| crystal | symmetry | system | experimental value | functional | result |
|---|---|---|---|---|---|
| YNaO₂ | I4₁/amd, No. 141 | - | YNaO2 (C2/c): volume = 13.62 Å³/atom (diffraction) | MACE-MPA-0 (machine-learned potential) | volume 14.1 Å³/atom |
| wurtzite InP | P63mc | +3% uniaxial strain along [0001] | InP (P63mc): electron mass = 0.078 m_e (nanostructure, along c, magneto-photoluminescence up to 29 T) | DFT (r2SCAN) | mean electron effective mass 0.07 m_e |
| GaAlIn₂Se₆ | P-6m2, No. 187 | - | - | SevenNet-0 (machine-learned potential) | bulk modulus 54 GPa |
| B8 AlP | - | (0001)-plane biaxial strain: +1% | - | GFN1-xTB (tight binding) | lowest optical phonon at the zone centre (negative if imaginary) 137.5 cm⁻¹ |
| Fe₃Cr₂O₈ | Cmce, No. 64 | - | - | DFT (r2SCAN) | net magnetic moment 0.77 μB/atom |
| Zr₂PbBaO₆ | Amm2, No. 38 | - | - | BLYP | hole mass (harmonic mean over directions) 1.706 m_e |
| wurtzite GaAs | P6₃mc, No. 186 | - | - | DFT-PBE | lowest optical phonon at the zone centre (negative if imaginary) 54.91 cm⁻¹ |
| PbO | - | sheet | - | DFT-PBE | ionization energy 4.52 eV |